* Zn2SeTe in P-4m2: PBE0@PBE calculated VBM–CBM gap 2.61 eV [experiment: ZnSe0.5Te0.5 (alloy, F-43m): band gap 2.12 eV]
* brucite MgH2O2, uniaxial ε_[11-20] = +1%, ε⊥ = 0: HSE calculated VBM–CBM gap 6.34 eV
* alpha-cristobalite SiO2 in P41212: GGA-PBEsol bulk elastic modulus 14 GPa [experiment: bulk modulus 16.4 GPa (single crystal, Brillouin scattering)]
* GeC in R-3m, +2% uniaxial strain along [1-100]: r²SCAN+D3(BJ) (remark: doubtful) effective mass of electrons 0.30 m0
* NaCl-type sodium bromide, +3% equibiaxial strain in (111), other strain components zero: PET-MAD-S 1.6 (machine-learned potential) energy difference ΔE with respect to the unstrained lattice 7.402 meV per atom, mean in-plane stress (negative in compression) 1.412 GPa
* Al3BN2P2 in P-4m2: DFT-LDA enthalpy of formation -0.89 eV per atom
* KLiTe in P4/nmm, at 2 GPa: r²SCANh calculated VBM–CBM gap 4.08 eV
* ZrSiC2 in P3m1: GGA-PBEsol directionally averaged hole effective mass (harmonic mean) 0.347 m0, isotropic shear modulus μ (Hill approximation) 52.03 GPa, Young's modulus (Voigt–Reuss–Hill average) 141.2 GPa, c11 270.3 GPa, c12 93.85 GPa
* NiRhAl2 in P4/mmm: MACE-MPA-0 (machine-learned potential) c44 112.4 GPa, polycrystalline Poisson's ratio ν (Hill average) 0.318, polycrystalline longitudinal elastic wave velocity vl 6.452 km s⁻¹, vt (polycrystal) 3.336 km s⁻¹, θD from elastic constants 474.2 K
* ScInN2 in P3m1, (0001) biaxial strain, ε = -1%: GGA-PBEsol strain perpendicular to the (0001) plane 1.268 %
* SnN3 in R-3m: GGA-PBEsol (remark: doubtful) phonon contribution to the basal-plane electrical resistivity at 300 K 105.9 micro-ohm cm, phonon-limited electrical resistivity ρc at 300 K 37.55 micro-ohm cm, EPC constant λ 0.702, 300 K electron mean free path 22.41 nm
* MoH2 in Fm-3m: PET-MAD-S 1.6 (machine-learned potential) cell volume per atom 7.1 Å³/atom
* TiNbCN in Pmm2: GGA-PBEsol bulk elastic modulus 270 GPa
* GaAlN2 in R-3m: GGA-PBE calculated min. direct gap 2.907 eV
* TiMo3 in P2/m, lattice fixed to that of WMo3: LDA (VWN) calculated VBM–CBM gap 0.00 eV
* wurtzite MgTe in P63mc: PBE+D3 calculated VBM–CBM gap 2.59 eV [experiment: band gap 3.49 eV (β, wurtzite, direct)]